AgBS2 in #122 was studied in r2SCAN, where its electron effective mass equals 0.37 mₑ.

Within r²SCAN+rVV10, AuPbAsO4 in #2 is found to have an average volume per atom of 15.6 Å³ per atom.

Sr2TiAlO6 in #225 was studied in r2SCAN, where its average volume per atom equals 11.4 Å³ per atom.

Sn3SeS5 in #146 (-1.5% uniaxial strain along [11-20]) was studied in rVV10, where its energy difference ΔE with respect to the unstrained lattice equals 1.680 meV atom⁻¹ and its σ_uniaxial (tensile > 0) equals -1.490 GPa.

CdZn7Se2Te6 in #25 was studied in r2SCAN, where its longest Cd bond length in the first coordination shell equals 2.782 Å.

Within r2SCAN, ZnInAsTe in #160 is found to have an electron effective mass of 0.05 mₑ.

Within r2SCAN, TlGaF4 in #123 is found to have an electron effective mass of 0.56 mₑ.

Within r²SCAN+D3(BJ)-ATM, pyrochlore Lu2Ti2O7 (+1% biaxial strain in the (001) plane) is found to have a theoretical VBM–CBM gap of 3.02 eV.

Within LDA, Al2TeS2 in #9 is found to have a largest normal-mode wavenumber at the simulation cell's Brillouin-zone center of 413.6 1/cm and an excess enthalpy over a mechanical mixture of Cc Al2Te3 and Cc Al2S3 of 38.22 meV atom⁻¹.

MgCoO2 in #123 was studied in rigid-ion Morse (force field) (remark: not the ground state), where its Hill-averaged shear modulus G_H equals 97.87 GPa, its VRH Young's modulus equals 244.9 GPa, its second-order elastic constant C11 equals 298.9 GPa, its second-order elastic constant C12 equals 86.62 GPa, its second-order elastic constant C13 equals 106.1 GPa and its second-order elastic constant C33 equals 280.9 GPa.

Within PBEsol, Sr3CaSiGeO8 in #5 (remark: doubtful) is found to have a hole conductivity effective mass (directional harmonic mean) of 2.121 mₑ.

Within r2SCAN, MgZnGeO4 in Imma (remark: without LO-TO splitting) is found to have a highest Γ-point phonon frequency of 715 1/cm.

YNiRh in #187 (on the lattice of YNiCu) was studied in PBEsol, where its average Fermi velocity equals 2.153 10⁵ m/s, its largest local magnetic moment (spin contribution) equals 0.000 μ_B, its free-carrier plasma energy averaged over all directions equals 1.570 eV, its unscreened plasma energy in the basal plane equals 1.168 eV, its ħω_p,c equals 2.160 eV and its orientation-averaged ρλ product equals 72.58 10⁻¹⁶ Ω m².

KPd2P2 in #139 was studied in rVV10, where its theoretical VBM–CBM gap equals 0.00 eV.

Within optB88-vdW, AgNCO in Cmcm (-2% biaxial strain in the (100) plane) is found to have a theoretical minimum direct band gap of 2.397 eV.

rock-salt ZrN in #225 (-1.2% uniaxial strain along [001]) was studied in r2SCAN, where its ρλ figure of merit for basal-plane transport equals 6.707 10⁻¹⁶ Ω m², its c-axis resistivity scaling figure of merit (ρ_0λ) equals 6.577 10⁻¹⁶ Ω m², its energy difference ΔE with respect to the unstrained lattice equals 2.940 meV atom⁻¹ and its σ_uniaxial (tensile > 0) equals -6.660 GPa.

Within r2SCAN, LaNbO4 in #12 (remark: without LO-TO splitting) is found to have a highest Γ-point phonon frequency of 809 1/cm. In experiments on LaNbO4 (monoclinic fergusonite, C2/c), the highest zone-centre phonon is 803.4 cm⁻¹ (powder, 300 K, Raman spectroscopy).

A15 Mo3Pt in #223 was studied in r2SCAN, where its ΔH_f equals -0.11 eV atom⁻¹.

Within DD-PBE0, RbNaO in F-43m is found to have a theoretical VBM–CBM gap of 3.57 eV.

Within r2SCAN, Cd2Mg2SeTe3 in #160 is found to have an electron effective mass of 0.17 mₑ.

Within HSE06, Au3GaSb2 in I4/mmm (on the lattice of Au3InSb2) is found to have a theoretical VBM–CBM gap of 0.00 eV.

Within MACE-MPA-0 (machine-learned potential), LaZrPd2Sb2 in #164 (remark: without LO-TO splitting) is found to have a highest Γ-point phonon frequency of 175 1/cm.

L12 NbIr3 (+1% uniaxial strain along [110]) was studied in PBEsol, where its lowest ω_opt(Γ) (< 0 if imaginary) equals 134.3 1/cm.

BiSe in #225 was studied in PBEsol (remark: without LO-TO splitting), where its highest Γ-point phonon frequency equals 107 1/cm. When BiSe (P-3m1) is measured, the highest zone-centre phonon is 156 cm⁻¹ (single crystal, Raman at room temperature).